First-principles data

Crystal	Space group	System	Method	Remark	Calculated band gap [eV]	measured
HfSeTe	P3m1, no. 156	-	HSE06+D3(BJ)	-	0.00	-
LaScIn2O6	R-3	-1.6% uniaxial strain along [11-20]	hybrid DFT (HSE06)	-	4.41	-
potassium aurate	Cmcm, no. 63	(001) plane strained biaxially by +1.5%, remaining dimensions unchanged	hybrid DFT (HSE06)	-	3.21	-
Ge2ZrTiO8	Imm2	on the lattice of Hf2ZrTiO8	optB88-vdW+U	-	1.28	-
Ta2NbSn2	P4/mbm	-	hybrid DFT (HSE06)	-	0.00	-
Al3As2Ga2InP4	C2, no. 5	-	hybrid DFT (HSE06)	-	2.15	-
Pd2Pt	Cmcm, no. 63	-	HSE03	doubtful: it relaxed to a cell whose proportions differ from the given one's by over 8%	0.00	-
tritin tetroxide	P21/c, no. 14	-	hybrid DFT (HSE06)	-	2.49	Sn3O4 (P21/c): band gap 2.61 eV (nanostructure, diffuse reflectance)